DFT results

crystal	space group	system	observed	functional	remark	result
TiRu2RhAl2	P4mm	-	-	DFT-PBEsol	-	formation energy -0.83 eV/atom
Sr2Pd3CdBi4	P-4m2	-	-	DFT-PBEsol	-	lowest q = 0 optical phonon frequency ν_opt (minus sign if imaginary) -34.50 cm-1
VNbO4	P-4m2	-	-	DFT-HSE06	-	magnetic moment per atom 0.33 Bohr magnetons per atom
RhSn2	Cmce	+2% uniaxial strain along [100], other dimensions held	-	r2SCAN+SOC	doubtful: the average over energy may be far from the value at the Fermi level itself, and can even change the other way	DOS within ~0.4 eV of E_F 0.357 states/eV per atom
CTe14	R-3m	-	-	rVV10	-	average volume per atom 40.4 A^3/atom
AgZrPd2	P63/mmc	-	-	DFT (LDA)	-	formation energy -0.44 eV/atom
Hf3TiS4Se4	P-3m1	+1% biaxial strain in the (0001) plane	-	r2SCAN+D3(BJ)	-	strain perpendicular to the (0001) plane -0.467 %
BaSrHf2O6	P4/mmm	-	-	DFT-r2SCAN	-	average volume per atom 14.1 A^3/atom
TaIr5	C2/m	-	-	DFT-PBEsol	without LO-TO splitting	highest phonon wavenumber at q = 0 (without LO–TO splitting) 179 cm-1
Fe2MnNi5	Pmmm	-	-	DFT-PBEsol	-	DOS within ~0.2 eV of E_F 0.967 states/eV per atom; spin polarization around the Fermi energy -31.16 %; maximum atom-resolved spin moment 2.877 μ_B
HgSnBi2	Fm-3m	at 1.5 GPa	-	WC	doubtful	DOS within ~0.2 eV of E_F 0.653 states/eV per atom; average Fermi velocity 8.262 10⁵ m/s
Mo	Im-3m	+2.4% uniaxial strain along [001]	unstrained Mo (Im-3m): band gap 0 eV (a metal, no gap)	AM05	-	theoretical VBM–CBM gap 0.00 eV